First-principles data

| Formula | Space group | System | measured | Method | Remark | Result |
|---|---|---|---|---|---|---|
| HfCo<sub>5</sub>NiGe<sub>6</sub> | Cmm2 | uniaxial strain ∥ [100]: +0.75% | - | DFT (PBEsol) | - | maximum distance from Ge to its first-shell neighbors 2.618 Å; mean transverse normal strain -0.169 % |
| LaZn<sub>2</sub>GaAs | P4/nmm | - | - | WC | - | volume per atom 19.6 Å³/atom |
| SnBiBr | P3m1 | - | - | rVV10 | without LO-TO splitting | highest phonon wavenumber at q = 0 (without LO–TO splitting) 125 cm^-1 |
| Sr<sub>2</sub>TiN<sub>2</sub>Br<sub>2</sub> | I4/mmm | pressurized to 10 GPa | - | HSE06 hybrid DFT | - | theoretical bandgap 1.05 eV |
| LaCo3B4O12 | C2 | - | - | PBE+U | - | volume per atom 10.3 Å³/atom |
| W<sub>2</sub>VN<sub>3</sub> | Pmn2<sub>1</sub> | - | - | LDA (VWN) | - | theoretical bandgap 0.00 eV |
| Ga<sub>2</sub>AlAs<sub>3</sub> | I-4m2 | - | - | GLLB-SC | - | theoretical bandgap 1.27 eV |
| BiSbS<sub>3</sub> | R3m | - | - | PBE+D3 | - | theoretical E<sub>g</sub> (direct) 0.383 eV |
| Bi<sub>4</sub>MnFe<sub>7</sub>O<sub>18</sub> | P1 | - | - | PBE+U | - | a 6.097 Å; cell length b 8.105 Å; c lattice constant 8.647 Å |
| Li<sub>2</sub>AuSn | F-43m | -2.4% isotropic strain within the (111) plane | - | r2SCAN meta-GGA | - | theoretical bandgap 0.00 eV |
| VZn3 | Pm-3m | - | volume = 14.24 Å³/atom (diffraction) | WC | - | volume per atom 13.3 Å³/atom |
| FeCoNi | Imm2 | +3% uniaxial deformation along [010], cell otherwise fixed | - | DFT-LDA | doubtful | density of states within about 0.2 eV of the Fermi energy 1.442 states/eV per atom; spin polarization near the Fermi level -30.85 % |
| proustite Ag<sub>3</sub>AsS<sub>3</sub> | - | +3% uniaxial deformation along [0001], cell otherwise fixed | unstrained Ag3AsS3 (R3c): smallest direct gap = 2.17 eV (optical absorption) | HSE06@PBE | - | theoretical E<sub>g</sub> (direct) 2.457 eV |
| SnSb2Se2Te2 | - | sheet, +0.8% uniaxial strain along a shortest lattice vector | - | r2SCAN meta-GGA | doubtful | IP 4.65 eV |
| AlInO<sub>3</sub> | R32 | - | - | DFT (PBEsol) | - | ρ 5.951 g cm⁻³; mean NN distance 1.973 Å; a 5.192 Å; c lattice constant 13.61 Å; ⟨d⟩ from the Al site to its 6 NNs 1.954 Å |
| Co<sub>4</sub>GeSn | P-6m2 | - | - | optB86b-vdW | - | magnetization M 0.36 μB per atom |
| InGaN2 | P3m1 | - | In0.5Ga0.5N (alloy, wurtzite, P63mc): band gap = 1.75 eV (film, 295 K, optical absorption) | PBE0 | - | theoretical bandgap 2.11 eV |
| δ′-NbN | P63/mmc | +1% uniaxial strain along [0001] | unstrained NbN (P63/mmc): volume = 10.55 Å³/atom (diffraction) | r2SCAN meta-GGA | - | volume per atom 11.0 Å³/atom |
| Ta<sub>2</sub>NbAsO<sub>10</sub> | Pm | pressurized to 5 GPa | - | DFT (PBE) | - | a 3.873 Å; cell length b 3.764 Å; c lattice constant 12.71 Å; ρ 6.182 g cm⁻³; mean NN distance 1.848 Å; min. Nb–1NN distance 1.801 Å |
| L12 PdCu<sub>3</sub> | Pm-3m | - | - | PET-OMAD-S (machine-learned potential) | - | compression modulus 165 GPa |
| SnWTe<sub>8</sub> | P422 | at the lattice parameters of TiWTe<sub>8</sub> | - | DFT (PBEsol) | - | mean NN distance 2.861 Å; ⟨d⟩ from the Sn site to its 8 NNs 3.060 Å |
| Bi2IrAlO6 | P4/mmm | - | - | vdW-DF-cx | - | density of states within about 0.2 eV of the Fermi energy 0.266 states/eV per atom |
| β-HGaO<sub>2</sub> | - | - | - | r2SCAN meta-GGA | - | m<sub>e</sub>* 0.31 m_0 |
| HfV<sub>4</sub>C<sub>3</sub> | P6<sub>3</sub>/mmc | +2% uniaxial deformation along [0001], cell otherwise fixed | - | DFT (PBEsol) | - | density of states within about 0.4 eV of the Fermi energy 0.698 states/eV per atom; ΔE vs. the undeformed cell 4.917 meV per atom; uniaxial stress σ (positive in tension) 7.052 GPa |
| FeAsS | P21/c | -2.25% biaxial strain in the (001) plane | - | DFT (PBE) | - | m<sub>e</sub>* 2.12 m_0 |
| Rb4PtPdC4 | P-3m1 | -1.5% biaxial strain in the (0001) plane | - | PET-MAD-S 1.6 (machine-learned potential) | without LO-TO splitting | highest phonon wavenumber at q = 0 (without LO–TO splitting) 1809 cm^-1 |
| K<sub>6</sub>MnO<sub>4</sub> | P6<sub>3</sub>mc | AFM stacking of FM (0001) layers | - | HSE06 hybrid DFT | - | theoretical bandgap 1.54 eV |
| SnSi<sub>3</sub>C<sub>4</sub> | P-43m | +1% isotropic strain within the (111) plane | - | DFT (PBEsol) | - | volume per atom 11.8 Å³/atom |
| AuZn<sub>3</sub> | P-6m2 | - | - | DFT (PBEsol) | - | density of states within about 0.2 eV of the Fermi energy 0.216 states/eV per atom |
| ZrSn<sub>3</sub>S<sub>8</sub> | R-3m | - | - | AM05 | - | formation enthalpy -0.60 eV per atom |
| Na3AuBr4 | I4/mmm | - | - | DFT (PBE) | - | volume per atom 26.7 Å³/atom |
| InAl2P3 | Pmm2 | -2.4% biaxial strain in the (010) plane | - | DFT (PBE) | - | theoretical bandgap 1.24 eV |